[DFT-LDA] hexagonal intermetallic MoIr₃ in P6₃/mmc (remark: doubtful: it includes the strain energy of another functional's geometry): formation enthalpy = -0.35 eV atom⁻¹
[r2SCAN+rVV10] rhombohedral intermetallic Ti₂Zn₃Rh₃ in R3̄m, 1/1 superlattice (remark: doubtful: it includes the strain energy of another functional's geometry): formation enthalpy = -0.45 eV atom⁻¹
[HSE06 hybrid DFT] HfTiCo2B6 in C2/m, 2 + 2 superlattice (remark: doubtful: it includes the strain energy of another functional's geometry): formation enthalpy = -0.63 eV atom⁻¹
[r2SCAN meta-GGA] chalcopyrite CuTlSe₂: formation enthalpy = -0.30 eV atom⁻¹; vs experiment: formation enthalpy = -98 kJ/mol (at 298 K, by electromotive force measurements)
[DFT (PBEsol)] Sc2Al in P63/mmc: formation enthalpy = -0.35 eV atom⁻¹
[r2SCAN meta-GGA] monoclinic In₄HgSeTe₂ in P2/m: formation enthalpy = -0.34 eV atom⁻¹
[PET-OMat-S (machine-learned potential)] monoclinic ordered CaHf₀.₅Ti₀.₅Sb₂ in P2/m, 1/1 superlattice: formation enthalpy = -0.67 eV atom⁻¹
[DFT (PBEsol)] orthorhombic ordered Hf₀.₅Zr₀.₅Ge₂ in Amm2, 1/1 superlattice: formation enthalpy = -0.64 eV atom⁻¹
[DFT-LDA] Cu3Ag3In2 in R-3m, 2 + 2 superlattice (remark: doubtful: it includes the strain energy of another functional's geometry): formation enthalpy = 0.07 eV atom⁻¹
[PET-OMat-S (machine-learned potential)] monoclinic Cd₂In₂BiSbSe₂ in Pm, 2/2 superlattice: formation enthalpy = -0.30 eV atom⁻¹
[r2SCAN meta-GGA] Rb2Pb2AsBi in P3m1: formation enthalpy = -0.41 eV atom⁻¹
[DFT (PBEsol)] ZrTiCo4 in F-43m: formation enthalpy = -0.35 eV atom⁻¹
[PET-OMAD-S (machine-learned potential)] rhombohedral BiInAsP in R3m, 4/4 superlattice: formation enthalpy = 0.07 eV atom⁻¹
[OFR2] orthorhombic ordered Mg₀.₂₅Cd₀.₂₅Hg₀.₅Se in Pmm2 (remark: doubtful: it includes the strain energy of another functional's geometry): formation enthalpy = -0.59 eV atom⁻¹
[SOGGA] monoclinic Cs₂AuCuTeSe in C2/m, 2/2 superlattice (remark: doubtful: it includes the strain energy of another functional's geometry): formation enthalpy = -0.59 eV atom⁻¹
[DFT (PBEsol)] orthorhombic intermetallic Ti₂Cu₅Ni₅ in Pmma, 2/2 superlattice: formation enthalpy = -0.19 eV atom⁻¹
[r2SCAN+rVV10] orthorhombic intermetallic MnCu₅ in Amm2 (remark: not the ground state; doubtful: it includes the strain energy of another functional's geometry): formation enthalpy = 0.03 eV atom⁻¹
[WC] CaCuBi in F-43m (remark: doubtful: it includes the strain energy of another functional's geometry): formation enthalpy = -0.52 eV atom⁻¹
[optB88-vdW] orthorhombic ordered Li₂Si₀.₅Ge₀.₅Te₃ in Pmm2, 1/1 superlattice (remark: doubtful: it includes the strain energy of another functional's geometry): formation enthalpy = -0.57 eV atom⁻¹
[DFT (PBEsol)] monoclinic Zn₂VSe₂S₂ in C2, 1/1 superlattice: formation enthalpy = -0.57 eV atom⁻¹
[r2SCAN meta-GGA] cassiterite (SnO₂): formation enthalpy = -1.87 eV atom⁻¹; vs experiment: formation enthalpy = -580.7 kJ/mol (tetragonal, 298 K)
[SCAN] tetragonal intermetallic NbFeNi₂ in P4/mmm (remark: doubtful: it includes the strain energy of another functional's geometry): formation enthalpy = -0.12 eV atom⁻¹
[HSE06 hybrid DFT] orthorhombic palladium gold selenide PdAu₂Se in Cmcm (remark: doubtful: it includes the strain energy of another functional's geometry): formation enthalpy = -0.04 eV atom⁻¹
[r2SCAN meta-GGA] monoclinic intermetallic Ta₂Nb₅V₅ in P2/c, 2/2 superlattice: formation enthalpy = 0.04 eV atom⁻¹
[DFT (PBEsol)] tetragonal strontium iron cobalt phosphide SrFeCoP₂ in I4̄m2: formation enthalpy = -0.94 eV atom⁻¹
[RPA@PBEsol] cubic chromium phosphide Cr₂P in Fm3̄m (remark: doubtful: it includes the strain energy of another functional's geometry): formation enthalpy = -0.05 eV atom⁻¹
[HSE06 hybrid DFT] Ca4Zn2Al in R-3m: formation enthalpy = -0.13 eV atom⁻¹
[DFT (PBEsol)] HfIn3 in I4/mmm: formation enthalpy = -0.16 eV atom⁻¹
[DFT (PBEsol)] CsAlBiH in P3m1: formation enthalpy = -0.28 eV atom⁻¹
[DFT-LDA] HfRu2Cu in P4/mmm (remark: doubtful: it includes the strain energy of another functional's geometry): formation enthalpy = -0.20 eV atom⁻¹
[r2SCAN meta-GGA] tetragonal cesium platinum hydride Cs₂PtH₂ in I4/mmm: formation enthalpy = -0.39 eV atom⁻¹
[r2SCAN+rVV10] monoclinic ordered ScFeSi₀.₇₅Ge₀.₂₅ in Pm (remark: doubtful: it includes the strain energy of another functional's geometry): formation enthalpy = -0.51 eV atom⁻¹